DFT results

- IrGe (Pnma): HSE06, corrected for spin-orbit coupling formation energy -0.42 eV per atom [experimental value: formation enthalpy = -66.21 kJ/mol, or -0.3431 eV/atom (direct synthesis calorimetry)]
- CsCl-type NH4Cl (P-43m): revTPSS isotropic shear modulus 13.1 GPa, isotropic Young's modulus 33.0 GPa, isotropic Poisson's ratio 0.263, elastic constant C11 43.6 GPa, elastic constant C12 12.9 GPa, elastic constant C13 12.9 GPa
- kesterite Cu2ZnSnS4: revPBE volume 21.0 Å³ per atom [experimental value: volume = 20.02 Å³/atom (293 K, diffraction)]
- layered LiVO2 (R-3m): r2SCAN+rVV10 spin moment of V 1.40 μB
- C15 CaAl2 (Fd-3m): r2SCAN-L lattice constant a 7.924 Å [experimental value: a = 8.04 Å (C15 (Cu2Mg type), diffraction)]
- NaClO3 (P213): HSE06 volume 14.5 Å³ per atom [experimental value: volume = 14.05 Å³/atom (diffraction)]
- rock-salt VN (Fm-3m): BLYP longitudinal speed of sound 8.61 km/s, transverse speed of sound 4.79 km/s, Debye temperature 759 K [experimental value: Debye temperature = 527 K (NaCl type, 298 K, diffraction, X-ray Debye-Waller factors)]
- pyrite-type PtSb2 (Pa-3): PBE longitudinal speed of sound 4.16 km/s, transverse speed of sound 2.33 km/s, Debye temperature 267 K [experimental value: Debye temperature = 325 K (single crystal, 300 K, calorimetric, approximate, heat capacity)]
- yellow-phase CsSnI3 (Pnma), on the r2SCAN+rVV10 structure: HSE06 with spin-orbit coupling computed band gap 2.52 eV
- TiN: PBE lattice constant a 4.247 Å [experimental value: a = 4.244 Å]
- rock-salt LaTe: revPBE+D3 isotropic shear modulus 23.5 GPa, isotropic Young's modulus 62.6 GPa, isotropic Poisson's ratio 0.332, elastic constant C11 170 GPa, elastic constant C12 8.2 GPa, elastic constant C13 8.2 GPa
- wolframite-type MgWO4, r2SCAN-optimized structure: G₀W₀@PBE computed band gap 5.22 eV [experimental value: band gap = 4.06 eV (wolframite, monoclinic)]